First-principles data

MnRuSn intermetallic (Cmcm, #63) by r²SCAN => largest atomic magnetic moment 3.83 μB, magnetic polarization J 0.00 T, absolute spin polarisation at the Fermi level 0.00 %, magnetic energy difference ΔE = E$_{other}$ − E$_{FM}$ (lowest-energy other order) -53 meV per magnetic atom
MoO$_2$F (P4/mmm, #123) by r²SCAN+rVV10 => largest atomic magnetic moment 0.47 μB, magnetic polarization J 0.00 T, absolute spin polarisation at the Fermi level 0.00 %, magnetic energy difference ΔE = E$_{other}$ − E$_{FM}$ (lowest-energy other order) -12 meV per magnetic atom
Sr$_6$PbFe$_4$O$_{10}$Cl$_6$ (P4/mmm, #123) by r²SCAN+U => largest atomic magnetic moment 3.78 μB, magnetic polarization J 0.00 T, magnetic energy difference ΔE = E$_{other}$ − E$_{FM}$ (lowest-energy other order) -298 meV per magnetic atom
NiMn5N5 (P4/nmm) by r²SCAN (remark: the magnetic order is undecided) => largest atomic magnetic moment 3.38 μB, magnetic polarization J 0.00 T, absolute spin polarisation at the Fermi level 0.00 %, magnetic energy difference ΔE = E$_{other}$ − E$_{FM}$ (lowest-energy other order) -83 meV per magnetic atom
barium lanthanum zinc telluride (Ba$_2$LaZnTe$_2$) (P$\bar{3}$m1, #164) by r²SCAN => largest atomic magnetic moment 0.19 μB, magnetic polarization J 0.00 T, absolute spin polarisation at the Fermi level 0.00 %, magnetic energy difference ΔE = E$_{other}$ − E$_{FM}$ (lowest-energy other order) -25 meV per magnetic atom
cesium titanium telluride (CsTi$_3$Te$_3$) (P6$_3$/m, #176) by r²SCAN+rVV10 (remark: the magnetic order is undecided) => largest atomic magnetic moment 1.30 μB, magnetic polarization J 0.27 T, absolute spin polarisation at the Fermi level 100 %, magnetic energy difference ΔE = E$_{other}$ − E$_{FM}$ (lowest-energy other order) 1 meV per magnetic atom
Mn$_2$FeGa intermetallic (Imm2, #44) by r²SCAN => largest atomic magnetic moment 3.33 μB, magnetic polarization J 0.00 T, absolute spin polarisation at the Fermi level 0.00 % [measured: Mn2FeGa (tetragonal Heusler (D0_22-type), I4/mmm): saturation moment per atom = 0.1775 μB (5 K, magnetometry)]
titanium tungsten oxide (TiW$_2$O$_6$) (P4$_2$/mnm, #136) by r²SCAN+U => largest atomic magnetic moment 0.92 μB, magnetic polarization J 0.00 T, magnetic energy difference ΔE = E$_{other}$ − E$_{FM}$ (lowest-energy other order) -46 meV per magnetic atom
cobalt phosphide (Co$_{17}$P$_8$) (Fm$\bar{3}$m, #225) by r²SCAN (remark: the magnetic order is undecided) => largest atomic magnetic moment 1.16 μB, magnetic polarization J 0.00 T, absolute spin polarisation at the Fermi level 0.00 %
Li5Ti10VO20 (I-4) by r²SCAN => largest atomic magnetic moment 1.76 μB, magnetic polarization J 0.00 T, absolute spin polarisation at the Fermi level 0.00 %, magnetic energy difference ΔE = E$_{other}$ − E$_{FM}$ (lowest-energy other order) -37 meV per magnetic atom
magnesium vanadium oxide (Mg$_4$VO$_5$) (P$\bar{3}$m1, #164) by r²SCAN+U => largest atomic magnetic moment 2.19 μB, magnetic polarization J 0.00 T, magnetic energy difference ΔE = E$_{other}$ − E$_{FM}$ (lowest-energy other order) -311 meV per magnetic atom
W$_6$O$_{15}$N (P2/m, #10) by r²SCAN (remark: the magnetic order is undecided) => largest atomic magnetic moment 0.10 μB, magnetic polarization J 0.01 T, absolute spin polarisation at the Fermi level 3 %
LaEuSbTe (P4/mmm) by r²SCANh (remark: the magnetic order is undecided) => largest atomic magnetic moment 6.93 μB, magnetic polarization J 0.00 T
sodium iron vanadium oxide (NaFe$_2$V$_3$O$_8$) (P4$_3$2$_1$2, #96) by r²SCAN+U => largest atomic magnetic moment 3.73 μB, magnetic polarization J 0.31 T, magnetic energy difference ΔE = E$_{other}$ − E$_{FM}$ (lowest-energy other order) -162 meV per magnetic atom
Ni2CoIr3S8 (R-3m) by r²SCAN => largest atomic magnetic moment 0.88 μB, magnetic polarization J 0.00 T, absolute spin polarisation at the Fermi level 0.00 %, magnetic energy difference ΔE = E$_{other}$ − E$_{FM}$ (lowest-energy other order) -31 meV per magnetic atom
NiAs-type TiSe by r²SCAN+D4 => largest atomic magnetic moment 0.97 μB, magnetic polarization J 0.00 T, absolute spin polarisation at the Fermi level 0.00 %, magnetic energy difference ΔE = E$_{other}$ − E$_{FM}$ (lowest-energy other order) -46 meV per magnetic atom
VOs$_7$ intermetallic (P$\bar{6}$m2, #187) by r²SCAN (remark: the magnetic order is undecided) => largest atomic magnetic moment 1.10 μB, magnetic polarization J 0.00 T, absolute spin polarisation at the Fermi level 0.00 %, magnetic energy difference ΔE = E$_{other}$ − E$_{FM}$ (lowest-energy other order) -0.6 meV per magnetic atom
ZrTi$_2$ intermetallic (P6/mmm, #191) by r²SCAN => largest atomic magnetic moment 0.78 μB, magnetic polarization J 0.00 T, absolute spin polarisation at the Fermi level 0.00 %, magnetic energy difference ΔE = E$_{other}$ − E$_{FM}$ (lowest-energy other order) -17 meV per magnetic atom
calcium aluminum chromium oxide (Ca$_3$Al$_2$Cr$_3$O$_{12}$) (Ia$\bar{3}$d, #230) by r²SCANh => largest atomic magnetic moment 1.52 μB, magnetic polarization J 0.31 T
strontium chromium vanadium oxide (Sr$_4$CrV$_3$O$_{12}$) (Cmmm, #65) by r²SCAN+U => largest atomic magnetic moment 2.28 μB, magnetic polarization J 0.00 T, magnetic energy difference ΔE = E$_{other}$ − E$_{FM}$ (lowest-energy other order) -32 meV per magnetic atom
calcium cobalt oxide (Ca$_2$Co$_{11}$O$_{22}$) (P$\bar{1}$, #2) by r²SCAN+U => largest atomic magnetic moment 1.02 μB, magnetic polarization J 0.00 T, magnetic energy difference ΔE = E$_{other}$ − E$_{FM}$ (lowest-energy other order) -20 meV per magnetic atom
lithium vanadium oxide (LiV$_2$O$_5$) (Cmc2$_1$, #36) by r²SCAN+U => largest atomic magnetic moment 0.60 μB, magnetic polarization J 0.00 T, magnetic energy difference ΔE = E$_{other}$ − E$_{FM}$ (lowest-energy other order) -13 meV per magnetic atom
ordered Na$_{0.5}$Li$_{0.5}$MoO$_2$ (C2/m, #12) by r²SCAN+U => largest atomic magnetic moment 1.71 μB, magnetic polarization J 0.00 T, magnetic energy difference ΔE = E$_{other}$ − E$_{FM}$ (lowest-energy other order) -163 meV per magnetic atom
Ni$_2$Cr$_2$Ge$_2$O$_9$ (P$\bar{3}$c1, #165) by HSE06 => largest atomic magnetic moment 2.42 μB, magnetic polarization J 0.00 T, magnetic energy difference ΔE = E$_{other}$ − E$_{FM}$ (lowest-energy other order) -48 meV per magnetic atom
manganese ruthenium nitride (Mn$_2$Ru$_6$N) (P$\bar{3}$m1, #164) by r²SCAN => largest atomic magnetic moment 2.84 μB, magnetic polarization J 0.00 T, absolute spin polarisation at the Fermi level 0.00 %, magnetic energy difference ΔE = E$_{other}$ − E$_{FM}$ (lowest-energy other order) -171.3 meV per magnetic atom
cesium copper fluoride (CsCuF$_3$) (I4/mcm, #140) by r²SCAN+U => largest atomic magnetic moment 0.76 μB, magnetic polarization J 0.00 T, magnetic energy difference ΔE = E$_{other}$ − E$_{FM}$ (lowest-energy other order) -45 meV per magnetic atom
vanadium chromium manganese silicide (V$_2$CrMnSi) (Cm, #8) by r²SCAN => largest atomic magnetic moment 2.84 μB, magnetic polarization J 0.00 T, absolute spin polarisation at the Fermi level 0.00 %, magnetic energy difference ΔE = E$_{other}$ − E$_{FM}$ (lowest-energy other order) -135 meV per magnetic atom
Ni$_3$H$_2$Se (P4/nmm, #129) by r²SCAN (remark: the magnetic order is undecided) => largest atomic magnetic moment 0.22 μB, magnetic polarization J 0.08 T, absolute spin polarisation at the Fermi level 8 %, magnetic energy difference ΔE = E$_{other}$ − E$_{FM}$ (lowest-energy other order) 0.5 meV per magnetic atom
Cs2VSe3 (C2/m) by r²SCAN => largest atomic magnetic moment 0.52 μB, magnetic polarization J 0.00 T, magnetic energy difference ΔE = E$_{other}$ − E$_{FM}$ (lowest-energy other order) -87 meV per magnetic atom
BaCuAs$_2$O$_7$ (P2$_1$/c, #14) by r²SCAN+U => largest atomic magnetic moment 0.73 μB, magnetic polarization J 0.00 T, magnetic energy difference ΔE = E$_{other}$ − E$_{FM}$ (lowest-energy other order) -2 meV per magnetic atom
FeSbO4 (Cmmm) by r²SCAN+U => largest atomic magnetic moment 4.03 μB, magnetic polarization J 0.00 T, magnetic energy difference ΔE = E$_{other}$ − E$_{FM}$ (lowest-energy other order) -30 meV per magnetic atom
magnesium cobalt molybdenum oxide (MgCoMo$_4$O$_8$) (F$\bar{4}$3m, #216) by r²SCAN+U => largest atomic magnetic moment 2.51 μB, magnetic polarization J 0.00 T, magnetic energy difference ΔE = E$_{other}$ − E$_{FM}$ (lowest-energy other order) -195 meV per magnetic atom